{"compound": "coulsonite (V₂FeO₄)", "method": "r²SCAN+U", "magnetic moment [μB per atom]": 0.00, "measured": "saturation moment per atom = 0.151 μB (spinel, 4 K)"}
{"compound": "tetragonal Na₃SbS₄", "method": "DFT (r2SCAN)", "remark": "without LO-TO splitting", "highest zone-center phonon [cm⁻¹]": 392}
{"compound": "sursassite Mn₂Al₃Si₃O₁₄H₃", "method": "rev-vdW-DF2", "formation energy [eV per atom]": -2.44}
{"compound": "PbF₂", "space_group": "Fm3̄m, #225", "method": "r²SCAN+rVV10", "isotropic shear modulus [GPa]": 24.6, "isotropic Young's modulus [GPa]": 67.0, "isotropic Poisson's ratio": 0.362, "elastic constant C11 [GPa]": 116, "elastic constant C12 [GPa]": 63.3, "elastic constant C13 [GPa]": 63.3, "measured": "shear modulus = 22.43 GPa (fluorite, single crystal, 298 K, Hill average of single-crystal constants, resonance), Young's modulus = 60.6 GPa (β), Poisson's ratio = 0.33 (β), C11 = 96.1 GPa (at room temperature), C12 = 47.2 GPa (cubic, single crystal, 300 K)"}
{"compound": "Na₆Si₃OS₈", "space_group": "P2₁/c, #14", "method": "vdW-DF-cx", "lattice constant a [Å]": 6.802, "lattice constant b [Å]": 14.392, "lattice constant c [Å]": 17.459, "cell angle β [degrees]": 112.76}
{"compound": "Al₂Ce", "space_group": "Fd3̄m, #227", "method": "DFT-PBE", "elastic constant C33 [GPa]": 155, "elastic constant C44 [GPa]": 42.6, "elastic constant C66 [GPa]": 42.6}
{"compound": "cubic perovskite TiSrO₃", "method": "r²SCANh", "formation energy [eV per atom]": -3.48, "measured": "formation enthalpy = -1671 kJ/mol, or -3.463 eV/atom (298 K, Kubaschewski's thermochemical tables)"}
{"compound": "Er3Al5O12", "space_group": "Ia-3d", "method": "HSE06+D3", "remark": "4f levels left out", "calculated least direct gap [eV]": 6.48}
{"compound": "LiYF4", "space_group": "I41/a", "method": "vdW-DF-cx", "longitudinal speed of sound [km/s]": 5.44, "transverse speed of sound [km/s]": 2.57, "Debye temperature [K]": 371}
{"compound": "KZn₄B₃O₉", "space_group": "P2/c, #13", "method": "vdW-DF2", "formation energy [eV per atom]": -2.17}
{"compound": "PtCe", "space_group": "Cmcm, #63", "method": "vdW-DF-cx", "spin moment of Ce [μB]": 0.49}
{"compound": "Be₄B", "space_group": "P4/nmm, #129", "method": "BEEF-vdW", "bulk modulus [GPa]": 144, "measured": "bulk modulus = 123 GPa (298 K, adiabatic)"}
{"compound": "MoI₂", "space_group": "Cmce, #64", "method": "PET-OMATPES (a learned potential that was trained on r²SCAN), at its own relaxed structure and not DFT's", "volume [Å³ per atom]": 37.3, "measured": "volume = 34.64 Å³/atom (diffraction)"}
{"compound": "rhombohedral Bi₂Te₃", "method": "DFT-PBE", "volume [Å³ per atom]": 36.9, "measured": "volume = 33.95 Å³/atom (diffraction)"}
{"compound": "NdB6", "space_group": "Pm-3m", "method": "hybrid DFT (HSE06)", "elastic constant C33 [GPa]": 490, "elastic constant C44 [GPa]": 70.2, "elastic constant C66 [GPa]": 70.2, "measured": "C44 = 59 GPa (single crystal, 200 K, ultrasonic)"}
{"compound": "rutile MnF₂", "space_group": "P4₂/mnm, #136", "method": "vdW-DF-cx", "lattice constant a [Å]": 4.882, "lattice constant c [Å]": 3.300, "measured": "a = 4.873, c = 3.31 Å (rutile)"}
{"compound": "Ba3NiTa2O9", "space_group": "P-3m1", "method": "PBE+D3", "volume [Å³ per atom]": 13.6, "measured": "volume = 13.53 Å³/atom (diffraction)"}
{"compound": "BaEr2CuO5", "space_group": "Pnma", "method": "DFT (LDA)", "remark": "in its own antiferromagnetic order; 4f moments left out", "magnetic moment [μB per atom]": 0.00}
{"compound": "sulvanite (VCu₃S₄)", "method": "HSE06+D3", "remark": "the highest polar mode's", "TO phonon at Γ [cm⁻¹]": 467}
{"compound": "Ru2Si3", "space_group": "Pbcn", "method": "LAK", "volume [Å³ per atom]": 13.9, "measured": "volume = 13.45 Å³/atom (diffraction)"}
{"compound": "InI", "space_group": "Cmcm, #63", "system": "cell and ions relaxed in r2SCAN+rVV10", "method": "r²SCAN+rVV10 with independent particles and r²SCAN+rVV10's gap", "remark": "at long wavelengths", "refractive index": 3.06, "birefringence": 0.261}
{"compound": "Heusler Mn2VAl", "space_group": "Fm-3m", "method": "rev-vdW-DF2", "formation energy [eV per atom]": -0.33}
{"compound": "ZnSeO₃", "space_group": "Pbca, #61", "method": "hybrid DFT (HSE06)", "calculated band gap [eV]": 5.75}
{"compound": "HgCs₂Cl₄", "space_group": "Pnma, #62", "method": "SCAN", "formation energy [eV per atom]": -1.66}